TiCu (P4/nmm): theory against experiment

### Lattice constant c
| source | value | notes |
|---|---|---|
| DFT-LDA | 5.78 Å | calculated |
| expt. | 5.887 Å | diffraction |
| expt. | 5.92 Å | B11 |
| expt. | 5.921 Å | θ-CuTi |
| expt. | 5.9 Å | γ, B11 |

### Volume
| source | value | notes |
|---|---|---|
| DFT-LDA | 13.38 Å³/atom | calculated |
| PET-MAD-S 1.6 (machine-learned potential) | 14.14 Å³/atom | calculated |
| DFT (PBE) | 14.49 Å³/atom | calculated |
| expt. | 14.22 Å³/atom | diffraction |

### Lattice constant a
| source | value | notes |
|---|---|---|
| DFT-LDA | 3.043 Å | calculated |
| expt. | 3.12 Å | γ, B11 |